Computed values

Calculations on S$_{5}$SeTaW$_{2}$ (Cm, no. 8) with BEEF-vdW yield a density of states within about 0.4 eV of the Fermi level of 0.401 states/eV per atom.

Calculations on phosphorus on the sulfur site in magnesium silver titanium sulfide MgAg$_{2}$TiS$_{4}$ (I$\bar{4}$, no. 82) (1 in 16) with DFT (PBEsol) (remark: doubtful: the moment doesn't fit the electron count, so bands are partly filled on this k-mesh) yield a computed widest gap near the Fermi level of 0.870 eV and a computed gap between filled and empty levels of 0.000 eV.

With hybrid DFT (HSE06), we obtain for chlorine on the selenium site (site 2 of 6) in a sheet of Bi$_{2}$SbScSe$_{6}$ (1 in 24) (remark: doubtful) a work function of 4.5 eV.

Calculations on the yttrium aluminum nitride Y$_{6}$Al$_{2}$N (Fm$\bar{3}$m, no. 225) with HISS yield a density of states within about 0.4 eV of the Fermi level of 0.693 states/eV per atom.

Calculations on Ti substituting for Ta in TaIr (I41/amd) (1 in 18) with optB86b-vdW (remark: doubtful: it includes the strain energy of another functional's geometry) yield a substitution energy of -0.6 eV.

Calculations on a slab model of the (101) surface of NiCuIn$_{4}$ intermetallic (about 7 Å thick ({111} on the underlying cubic axes)) with hybrid DFT (HSE06) yield a density of states within about 0.2 eV of the Fermi level of 0.417 states/eV per atom.

Calculations on BaCu$_{3}$In intermetallic (I4mm, no. 107) with DFT (PBEsol) yield an energy of formation of 0.0 eV/atom.

In the lab, undoped GeRu (B20 cubic, P213) shows a band gap of 0.15 eV (ceramic, electrical resistivity). With hybrid DFT (HSE06), we obtain for silicon on the ruthenium site in FeSi-type GeRu (1 in 16) a computed widest gap near the Fermi level of 0.290 eV and a computed gap between filled and empty levels of 0.000 eV.

With DFT (r2SCAN), we obtain for RhNiCu$_{2}$Al$_{4}$ intermetallic (Amm2, no. 38) a density of states within about 0.4 eV of the Fermi level of 0.304 states/eV per atom.

Calculations on Ti$_{4}$CuAl$_{3}$ intermetallic (R3m, no. 160) with EAM (force field) yield an elastic constant C44 of 18.67 GPa, a Poisson's ratio (Hill average) of 0.351, a longitudinal speed of sound in a polycrystal of 5.246 km/s, a transverse speed of sound in a polycrystal of 2.514 km/s and an elastic Debye temperature of 327.8 K.

With DFT (PBEsol), we obtain for aluminum on the indium site in As$_{5}$Ga$_{2}$In$_{4}$Sb (P2, no. 3) (1 in 8) a substitution energy of -0.4 eV.

Calculations on a (110)-oriented AlAsGaN surface (P222$_{1}$, no. 17) (10.7 Å film) with DFT (r2SCAN) yield a mean distance to the nearest neighbour of 2.037 Å, a distance between the film's outermost nuclei of 9.914 Å and a shortest distance between two atoms of 1.830 Å.

With WC, we obtain for SrAl intermetallic (C2/m, no. 12) a volume of 35 Å³/atom.

With r2SCAN+rVV10, we obtain for silver on the zinc site (site 1 of 3) in calcium palladium zinc silicide Ca$_{2}$PdZn$_{4}$Si$_{3}$ (P$\bar{4}$m2, no. 115) (1 in 12) a density of states within about 0.4 eV of the Fermi level of 0.313 states/eV per atom.

With DFT (PBEsol), we obtain for the (11-20) surface of KZrTe2 (R3m) (8.1 Å film) a work function of 3.5 eV.

With PET-MAD-S 1.6 (machine-learned potential), we obtain for neutral antisite tellurium on the cadmium sublattice (site 2 of 6) in Cd$_{6}$S$_{2}$SeTe$_{3}$ (P3m1, no. 156) (36-atom cell, from the pure elements) a defect formation energy of 3.1 eV.

Calculations on barium on the rubidium site (site 1 of 2) in rubidium indium bismuth bromide Rb$_{2}$InBiBr$_{6}$ (R3, no. 146) (1 in 6) with PET-OMat-S (machine-learned potential) yield a substitution energy of -1.0 eV.

With rMS-RPBEl, we obtain for a (001) slab of AuAl intermetallic (P4/nmm, no. 129) (10.5 Å film) (remark: doubtful) a density of states within about 0.2 eV of the Fermi level of 0.288 states/eV per atom.

With DFT (r2SCAN), we obtain for tin on the indium site (next to 4 Ag and 6 Au) in Au$_{3}$Ag$_{2}$In$_{3}$ intermetallic (C2/m, no. 12) (1 in 9) a lattice constant a of 9.284 Å, a lattice constant b of 3.718 Å, a lattice constant c of 9.443 Å, a mean distance from the doped site to its 10 nearest neighbours of 2.979 Å and a change in volume per atom of 0.639 %.

With r2SCAN+D4, we obtain for a (101) slab of Mg$_{3}$Au$_{2}$In intermetallic (P4/mmm, no. 123) (9.5 Å film) (remark: doubtful: it includes the strain energy of another functional's geometry) a surface energy of 1.0 J/m2.

Calculations on a (10$\bar{1}$0) slab of magnesium zinc oxide MgZn$_{2}$O$_{3}$ (P$\bar{3}$m1, no. 164) (5.2 Å film) with r2SCAN+D3(BJ) yield a surface energy of 2.8 J/m2.

With BLYP, we obtain for a 2D sheet of hafnium zirconium tin sulfide HfZrSnS$_{6}$ an ionization energy of 6.4 eV.

With SevenNet-l3i5 (machine-learned potential), we obtain for ordered PtSe$_{0.25}$S$_{0.75}$ (Pm$\bar{3}$m, no. 221) an elastic Debye temperature of 188.1 K.

With DD-r2SCANH, we obtain for a neutral bromine monovacancy in BrF$_{2}$GeTl (P$\bar{1}$, no. 2) (30-atom cell) a computed gap between filled and empty levels of 2.300 eV, a net spin moment of the cell of 1 μB and a largest spin moment on one atom of 0.298 μB.